Computed values

bütschliite C<sub>2</sub>CaK<sub>2</sub>O<sub>6</sub> / GGA-PBEsol / lowest ω<sub>opt</sub>(Γ) (< 0 if imaginary): 66.44 cm-1 / mean high-frequency relative permittivity: 2.612 / zero-frequency electronic refractive index (directional average): 1.616 / Δn (n<sub>e</sub> − n<sub>o</sub>): -0.178; vs expt.: refractive index = 1.605 (at 589 nm, in the basal plane)
Hf2ZrV (Imm2) / GGA-PBE / volume per atom: 21 Å³ per atom